{"compound": "NbMn2Ga5", "space_group": "No. 139", "method": "DFT (r2SCAN)", "remark": "metallic, and in good metals electrons carry most of the heat", "K/G": 1.68, "vl [km s⁻¹]": 5.06, "transverse sound velocity [km s⁻¹]": 2.92, "Debye sound velocity vD [km s⁻¹]": 3.24, "ΘD [K]": 394, "minimum lattice thermal conductivity [W/m·K]": 1.0}
{"compound": "RbCu2VS4", "space_group": "No. 40", "method": "DFT (r2SCAN)", "K/G": 1.98, "vl [km s⁻¹]": 3.46, "transverse sound velocity [km s⁻¹]": 1.90, "Debye sound velocity vD [km s⁻¹]": 2.12, "ΘD [K]": 222, "minimum lattice thermal conductivity [W/m·K]": 0.50}
{"compound": "Mg2Pd5Ag", "space_group": "No. 139", "method": "DFT (r2SCAN)", "remark": "metallic, and in good metals electrons carry most of the heat", "K/G": 3.26, "vl [km s⁻¹]": 4.52, "transverse sound velocity [km s⁻¹]": 2.11, "Debye sound velocity vD [km s⁻¹]": 2.38, "ΘD [K]": 284, "minimum lattice thermal conductivity [W/m·K]": 0.78}
{"compound": "Ba4ScIr3O12", "space_group": "No. 166", "method": "DFT (r2SCAN)", "K/G": 3.38, "vl [km s⁻¹]": 4.69, "transverse sound velocity [km s⁻¹]": 2.16, "Debye sound velocity vD [km s⁻¹]": 2.43, "ΘD [K]": 301, "minimum lattice thermal conductivity [W/m·K]": 0.86}
{"compound": "YNi5B2", "space_group": "No. 71", "method": "DFT (r2SCAN)", "remark": "metallic, and in good metals electrons carry most of the heat", "K/G": 2.10, "vl [km s⁻¹]": 6.48, "transverse sound velocity [km s⁻¹]": 3.50, "Debye sound velocity vD [km s⁻¹]": 3.90, "ΘD [K]": 522, "minimum lattice thermal conductivity [W/m·K]": 1.5}
{"compound": "Cu2HgSiS4", "space_group": "I-42m", "method": "DFT (r2SCAN)", "K/G": 2.65, "vl [km s⁻¹]": 4.82, "transverse sound velocity [km s⁻¹]": 2.41, "Debye sound velocity vD [km s⁻¹]": 2.71, "ΘD [K]": 301, "minimum lattice thermal conductivity [W/m·K]": 0.75}
{"compound": "Sr2AuN", "space_group": "Cmcm", "method": "DFT (r2SCAN)", "remark": "metallic, and in good metals electrons carry most of the heat", "K/G": 2.08, "vl [km s⁻¹]": 3.53, "transverse sound velocity [km s⁻¹]": 1.91, "Debye sound velocity vD [km s⁻¹]": 2.13, "ΘD [K]": 222, "minimum lattice thermal conductivity [W/m·K]": 0.50}
{"compound": "Y2Co2SiC", "space_group": "No. 71", "method": "DFT (r2SCAN)", "remark": "metallic, and in good metals electrons carry most of the heat", "K/G": 2.43, "vl [km s⁻¹]": 5.86, "transverse sound velocity [km s⁻¹]": 3.02, "Debye sound velocity vD [km s⁻¹]": 3.38, "ΘD [K]": 396, "minimum lattice thermal conductivity [W/m·K]": 1.0}
{"compound": "Y2NiSn", "space_group": "No. 11", "method": "DFT (r2SCAN)", "remark": "metallic, and in good metals electrons carry most of the heat", "K/G": 2.11, "vl [km s⁻¹]": 4.46, "transverse sound velocity [km s⁻¹]": 2.41, "Debye sound velocity vD [km s⁻¹]": 2.69, "ΘD [K]": 277, "minimum lattice thermal conductivity [W/m·K]": 0.62}
{"compound": "Cu3Si2", "space_group": "No. 166", "method": "DFT (r2SCAN)", "remark": "metallic, and in good metals electrons carry most of the heat", "K/G": 2.64, "vl [km s⁻¹]": 5.63, "transverse sound velocity [km s⁻¹]": 2.82, "Debye sound velocity vD [km s⁻¹]": 3.16, "ΘD [K]": 409, "minimum lattice thermal conductivity [W/m·K]": 1.2}
{"compound": "CsCo(SO4)2", "space_group": "No. 2", "method": "r2SCAN+U", "K/G": 1.40, "vl [km s⁻¹]": 4.09, "transverse sound velocity [km s⁻¹]": 2.48, "Debye sound velocity vD [km s⁻¹]": 2.74, "ΘD [K]": 329, "minimum lattice thermal conductivity [W/m·K]": 0.82}
{"compound": "α-MnSe", "space_group": "Fm-3m", "observed": "Debye temperature = 360 K (cubic)", "method": "DFT (r2SCAN)", "K/G": 1.77, "vl [km s⁻¹]": 4.77, "transverse sound velocity [km s⁻¹]": 2.71, "Debye sound velocity vD [km s⁻¹]": 3.01, "ΘD [K]": 331, "minimum lattice thermal conductivity [W/m·K]": 0.77}
{"compound": "Ca5In2P6", "space_group": "Pbam", "method": "DFT (r2SCAN)", "K/G": 1.54, "vl [km s⁻¹]": 5.68, "transverse sound velocity [km s⁻¹]": 3.36, "Debye sound velocity vD [km s⁻¹]": 3.72, "ΘD [K]": 387, "minimum lattice thermal conductivity [W/m·K]": 0.84}
{"compound": "AgNiPd2O6", "space_group": "No. 12", "method": "r2SCAN+U", "K/G": 3.14, "vl [km s⁻¹]": 4.32, "transverse sound velocity [km s⁻¹]": 2.04, "Debye sound velocity vD [km s⁻¹]": 2.30, "ΘD [K]": 290, "minimum lattice thermal conductivity [W/m·K]": 0.84}
{"compound": "Mg3In2Al", "space_group": "No. 65", "method": "DFT (r2SCAN)", "remark": "metallic, and in good metals electrons carry most of the heat", "K/G": 2.05, "vl [km s⁻¹]": 4.45, "transverse sound velocity [km s⁻¹]": 2.42, "Debye sound velocity vD [km s⁻¹]": 2.70, "ΘD [K]": 289, "minimum lattice thermal conductivity [W/m·K]": 0.67}
{"compound": "CaPd2Ga2", "space_group": "No. 129", "method": "DFT (r2SCAN)", "remark": "metallic, and in good metals electrons carry most of the heat", "K/G": 4.72, "vl [km s⁻¹]": 4.16, "transverse sound velocity [km s⁻¹]": 1.69, "Debye sound velocity vD [km s⁻¹]": 1.91, "ΘD [K]": 215, "minimum lattice thermal conductivity [W/m·K]": 0.60}
{"compound": "TbPt4In", "space_group": "No. 216", "method": "DFT (r2SCAN)", "remark": "metallic, and in good metals electrons carry most of the heat", "K/G": 3.01, "vl [km s⁻¹]": 4.02, "transverse sound velocity [km s⁻¹]": 1.93, "Debye sound velocity vD [km s⁻¹]": 2.17, "ΘD [K]": 245, "minimum lattice thermal conductivity [W/m·K]": 0.63}
{"compound": "BaGd2PtO5", "space_group": "No. 127", "method": "DFT (r2SCAN)", "K/G": 2.30, "vl [km s⁻¹]": 4.95, "transverse sound velocity [km s⁻¹]": 2.59, "Debye sound velocity vD [km s⁻¹]": 2.90, "ΘD [K]": 355, "minimum lattice thermal conductivity [W/m·K]": 0.95}
{"compound": "BaNiGe3", "space_group": "No. 63", "method": "DFT (r2SCAN)", "remark": "metallic, and in good metals electrons carry most of the heat", "K/G": 1.71, "vl [km s⁻¹]": 4.34, "transverse sound velocity [km s⁻¹]": 2.49, "Debye sound velocity vD [km s⁻¹]": 2.77, "ΘD [K]": 301, "minimum lattice thermal conductivity [W/m·K]": 0.69}
{"compound": "Zr6ZnC4", "space_group": "No. 63", "method": "DFT (r2SCAN)", "remark": "metallic, and in good metals electrons carry most of the heat", "K/G": 1.51, "vl [km s⁻¹]": 7.02, "transverse sound velocity [km s⁻¹]": 4.17, "Debye sound velocity vD [km s⁻¹]": 4.61, "ΘD [K]": 555, "minimum lattice thermal conductivity [W/m·K]": 1.4}
{"compound": "Sr2AuGe2", "space_group": "C2/m", "method": "DFT (r2SCAN)", "remark": "metallic, and in good metals electrons carry most of the heat", "K/G": 1.62, "vl [km s⁻¹]": 3.65, "transverse sound velocity [km s⁻¹]": 2.13, "Debye sound velocity vD [km s⁻¹]": 2.36, "ΘD [K]": 235, "minimum lattice thermal conductivity [W/m·K]": 0.49}
{"compound": "Fe3Rh2Ir4", "space_group": "No. 12", "method": "DFT (r2SCAN)", "remark": "metallic, and in good metals electrons carry most of the heat", "K/G": 1.96, "vl [km s⁻¹]": 5.34, "transverse sound velocity [km s⁻¹]": 2.94, "Debye sound velocity vD [km s⁻¹]": 3.28, "ΘD [K]": 410, "minimum lattice thermal conductivity [W/m·K]": 1.1}
{"compound": "KZnAs", "space_group": "No. 187", "method": "r2SCAN+rVV10", "K/G": 1.44, "vl [km s⁻¹]": 4.36, "transverse sound velocity [km s⁻¹]": 2.62, "Debye sound velocity vD [km s⁻¹]": 2.90, "ΘD [K]": 292, "minimum lattice thermal conductivity [W/m·K]": 0.61}
{"compound": "MoIrSi", "space_group": "No. 62", "method": "DFT (r2SCAN)", "remark": "metallic, and in good metals electrons carry most of the heat", "K/G": 2.02, "vl [km s⁻¹]": 6.07, "transverse sound velocity [km s⁻¹]": 3.32, "Debye sound velocity vD [km s⁻¹]": 3.70, "ΘD [K]": 455, "minimum lattice thermal conductivity [W/m·K]": 1.2}
{"compound": "SrNiPdGa5", "space_group": "No. 44", "method": "DFT (r2SCAN)", "remark": "metallic, and in good metals electrons carry most of the heat", "K/G": 1.79, "vl [km s⁻¹]": 4.43, "transverse sound velocity [km s⁻¹]": 2.51, "Debye sound velocity vD [km s⁻¹]": 2.79, "ΘD [K]": 317, "minimum lattice thermal conductivity [W/m·K]": 0.77}
{"compound": "C12H8FN3", "space_group": "No. 2", "method": "r2SCAN+rVV10", "K/G": 2.05, "vl [km s⁻¹]": 3.77, "transverse sound velocity [km s⁻¹]": 2.05, "Debye sound velocity vD [km s⁻¹]": 2.29, "ΘD [K]": 323, "minimum lattice thermal conductivity [W/m·K]": 0.98}
{"compound": "Cu(H2PO2)2 (cupric hypophosphite)", "space_group": "No. 14", "method": "r2SCAN+rVV10", "K/G": 1.67, "vl [km s⁻¹]": 3.79, "transverse sound velocity [km s⁻¹]": 2.19, "Debye sound velocity vD [km s⁻¹]": 2.43, "ΘD [K]": 333, "minimum lattice thermal conductivity [W/m·K]": 0.96}
{"compound": "LaNiRhIn2", "space_group": "No. 129", "method": "DFT (r2SCAN)", "remark": "metallic, and in good metals electrons carry most of the heat", "K/G": 4.68, "vl [km s⁻¹]": 3.86, "transverse sound velocity [km s⁻¹]": 1.58, "Debye sound velocity vD [km s⁻¹]": 1.78, "ΘD [K]": 192, "minimum lattice thermal conductivity [W/m·K]": 0.51}
{"compound": "rock salt rubidium iodide", "observed": "longitudinal speed of sound = 2.245 km/s (298 K), transverse speed of sound = 1.16 km/s (B1, polycrystal), Debye temperature = 107.3 K (rock salt, 295 K, from elastic constants, Hill average of measured single-crystal constants, ultrasonic pulse)", "method": "r2SCAN+rVV10", "K/G": 2.13, "vl [km s⁻¹]": 2.38, "transverse sound velocity [km s⁻¹]": 1.28, "Debye sound velocity vD [km s⁻¹]": 1.43, "ΘD [K]": 117, "minimum lattice thermal conductivity [W/m·K]": 0.21}
{"compound": "SrNi(CO3)2", "space_group": "No. 148", "method": "r2SCAN+U", "K/G": 2.67, "vl [km s⁻¹]": 6.18, "transverse sound velocity [km s⁻¹]": 3.09, "Debye sound velocity vD [km s⁻¹]": 3.46, "ΘD [K]": 458, "minimum lattice thermal conductivity [W/m·K]": 1.4}
{"compound": "C12H8CoN2O6", "space_group": "No. 15", "method": "r2SCAN+rVV10", "K/G": 2.37, "vl [km s⁻¹]": 4.48, "transverse sound velocity [km s⁻¹]": 2.33, "Debye sound velocity vD [km s⁻¹]": 2.61, "ΘD [K]": 363, "minimum lattice thermal conductivity [W/m·K]": 1.1}
{"compound": "TaV5Mn6", "space_group": "No. 65", "method": "DFT (r2SCAN)", "remark": "metallic, and in good metals electrons carry most of the heat", "K/G": 1.23, "vl [km s⁻¹]": 4.92, "transverse sound velocity [km s⁻¹]": 3.07, "Debye sound velocity vD [km s⁻¹]": 3.39, "ΘD [K]": 424, "minimum lattice thermal conductivity [W/m·K]": 1.1}